{"formula": "Tl2Hg3Se4 (thallium mercury selenide)", "sg": "C2/c", "case": "compare: mixture", "xc": "LDA against the same mixture", "energy in LDA above the mixture of its competing phases [meV per atom]": -12}
{"formula": "LiMgH3 (lithium magnesium hydride)", "sg": "R3c", "xc": "DD-r2SCANH", "computed band gap [eV]": 6.46}
{"formula": "scandium orthoarsenate", "sg": "P4/nbm", "xc": "hybrid DFT (HSE06)", "computed least direct gap [eV]": 4.99}
{"formula": "spinel NiFeAlO4", "sg": "Imma", "xc": "DFT-PBE", "volume [Å³/atom]": 9.9}
{"formula": "EuPt4Ge2 (europium platinum germanide)", "sg": "Cmmm", "xc": "DFT (r2SCAN)", "net magnetic moment [μB/atom]": 1.02}
{"formula": "hP16-tungsten triboride", "xc": "DFT-PBE", "shear modulus [GPa]": 239, "Young's modulus [GPa]": 561}
{"formula": "K2S2O7", "sg": "C2", "xc": "DFT-PBE", "computed band gap [eV]": 5.03}
{"formula": "Ca4TiN4 (calcium titanium nitride)", "sg": "P-1", "case": "without spin polarization", "xc": "DFT-PBE", "volume [Å³/atom]": 16.2, "lab value": "Ca4TiN4 (P-1): volume = 15.77 Å³/atom (diffraction)"}
{"formula": "RbAuBr4", "sg": "P21/c", "xc": "DFT-PBEsol", "formation energy [eV/atom]": -0.74, "lab value": "formation enthalpy = -497.5 kJ/mol (isoperibol solution calorimetry)"}
{"formula": "TiVSi (titanium vanadium silicide)", "sg": "Pnma", "xc": "DFT (r2SCAN)", "shear modulus [GPa]": 101, "Young's modulus [GPa]": 253}
{"formula": "BaMgSi (barium magnesium silicide)", "sg": "P4/nmm", "xc": "DFT (r2SCAN)", "density [g/cm³]": 3.71, "energy above competing phases [meV/atom]": -98, "cohesive energy [eV/atom]": 3.28, "states at Fermi level [per eV per atom]": 0.08, "lab value": "density = 3.76 g/cm³ (anti-PbFCl type, from cell volume, X-ray)"}
{"formula": "K3CaHP2O8", "sg": "C2/m", "xc": "DFT (r2SCAN)", "density [g/cm³]": 2.77, "energy above competing phases [meV/atom]": -36, "cohesive energy [eV/atom]": 4.98}
{"formula": "SrCrO2 (strontium chromium oxide)", "sg": "I-42d", "xc": "DFT (r2SCAN)", "net magnetic moment [μB/atom]": 0.00}
{"formula": "palladium dichloride", "sg": "P2/m", "xc": "HSE06+D3", "computed band gap [eV]": 2.32}
{"formula": "Rb2SiBrF5", "sg": "P4/nmm", "xc": "r2SCAN+rVV10", "volume [Å³/atom]": 20.5}
{"formula": "BaMnFeAs2 (barium manganese iron arsenide)", "sg": "I-4m2", "xc": "DFT (r2SCAN)", "largest atomic moment [μB]": 3.81, "magnetisation [T]": 0.10, "size of the spin polarisation at Fermi level [%]": 96, "lead of parallel spins over the best other order [meV per magnetic atom]": -279}
{"formula": "NaSnP (sodium tin phosphide)", "sg": "P63mc", "xc": "r2SCAN+rVV10", "net magnetic moment [μB/atom]": 0.00}
{"formula": "MgMn(CO3)2", "sg": "R32", "xc": "r2SCAN+U", "formation energy [eV/atom]": -2.08}
{"formula": "U3Pt2Si4 (uranium platinum silicide)", "sg": "P-62m", "case": "without spin polarization", "xc": "DFT (r2SCAN)", "density [g/cm³]": 12.16, "cohesive energy [eV/atom]": 5.71, "states at Fermi level [per eV per atom]": 1.777}
{"formula": "manganese(II) selenate", "sg": "I-4", "xc": "r2SCAN+U", "volume [Å³/atom]": 19.2, "lab value": "MnSeO4 (Pnma): volume = 13.39 Å³/atom (diffraction)"}
{"formula": "TlB3O5", "sg": "C2/c", "xc": "r2SCAN+rVV10", "net magnetic moment [μB/atom]": 0.00}
{"formula": "AgVF7 (silver vanadium fluoride)", "sg": "P21", "xc": "r2SCAN+U", "density [g/cm³]": 3.63}
{"formula": "CrNbF6 (chromium niobium fluoride)", "sg": "I4/mmm", "xc": "PBE+U", "net magnetic moment [μB/atom]": 0.00}
{"formula": "MnNiCuSi", "sg": "F-43m", "xc": "DFT (r2SCAN)", "computed band gap [eV]": 0.00}
{"formula": "rock salt sodium fluoride", "xc": "DFT (r2SCAN)", "density [g/cm³]": 2.88, "energy above competing phases [meV/atom]": -637, "cohesive energy [eV/atom]": 3.93, "lab value": "density = 2.78 g/cm³ (villiaumite), cohesive energy = 761 kJ/mol (heats of formation)"}
{"formula": "Na2FeO3", "sg": "C2/c", "xc": "DFT (r2SCAN)", "density [g/cm³]": 3.28, "energy above competing phases [meV/atom]": 12, "cohesive energy [eV/atom]": 4.22}
{"formula": "tetragonal YOCl", "sg": "P4/nmm", "xc": "rev-vdW-DF2", "net magnetic moment [μB/atom]": 0.00}
{"formula": "EuIr3B2 (europium iridium boride)", "sg": "P6/mmm", "xc": "DFT (r2SCAN)", "formation energy [eV/atom]": -0.65}
{"formula": "Ba2H4P2O6(HPO4)", "sg": "P1", "xc": "DFT (r2SCAN)", "density [g/cm³]": 3.21, "energy above competing phases [meV/atom]": 29, "cohesive energy [eV/atom]": 4.84}
{"formula": "Mg6Bi2PN", "sg": "Fm-3m", "xc": "r2SCAN+rVV10", "density [g/cm³]": 5.11, "energy above competing phases [meV/atom]": 26, "cohesive energy [eV/atom]": 3.02}
{"formula": "Mg2ZnWO6 (magnesium zinc tungsten oxide)", "sg": "R3", "xc": "DFT (r2SCAN)", "volume [Å³/atom]": 10.5}
{"formula": "AgAlSi2S6", "sg": "P-4n2", "xc": "DFT-PBE", "formation energy [eV/atom]": -0.68}